DFT results

Within GGA-PBEsol, AlAgSeTe in #9 is found to have a V/N of 27 Å³/atom. MoNi in Pmma was studied in GGA-PBEsol, where its V/N equals 13 Å³/atom. Within PET-MAD-S 1.6 (machine-learned potential), AgRb2CsF4 in #44 is found to have a V/N of 22 Å³/atom. Within GGA-PBEsol, Ca2LaO3 in P-3m1 is found to have a V/N of 15 Å³/atom. Within SevenNet-0 (machine-learned potential), TiWCN in Amm2 is found to have a V/N of 10 Å³/atom. Within r2SCAN+rVV10, Ni4MgSb in #216 is found to have a V/N of 13 Å³/atom. Within PET-MAD-S 1.6 (machine-learned potential), In3Al2P3As2 in R3m (at 6 GPa) is found to have a V/N of 23 Å³/atom. beta-V2Mg2O7 was studied in GGA-PBEsol, where its V/N equals 12 Å³/atom. As measured, V2Mg2O7 (P-1) has a volume of 12.13 Å³/atom (diffraction). Within vdW-DF3-opt2, Zn3MgSe4 in #215 is found to have a V/N of 24 Å³/atom. IrRuGe2 in #123 was studied in HSE, where its V/N equals 14 Å³/atom. AlZr2 in #139 was studied in GGA-PBEsol, where its V/N equals 20 Å³/atom. Within GGA-PBEsol, VZr2HfN4 in #47 is found to have a V/N of 11 Å³/atom. Within MACE-MPA-0+D3(BJ) (machine-learned potential), SiBr2Cl in C2/m is found to have a V/N of 33 Å³/atom. Within GGA-PBEsol, CsCl-type ZnY (under 0.5 GPa) is found to have a V/N of 22 Å³/atom. Experimentally, ZnY (Pm-3m) at ambient pressure has a volume of 22.56 Å³/atom (diffraction). cubic InN ((001)-plane biaxial strain: -1.6%) was studied in r²SCAN, where its V/N equals 15 Å³/atom. When unstrained InN (P63mc) is measured, the volume is 15.39 Å³/atom (diffraction). Within HSE, MoKCs2F6 in #225 is found to have a V/N of 20 Å³/atom.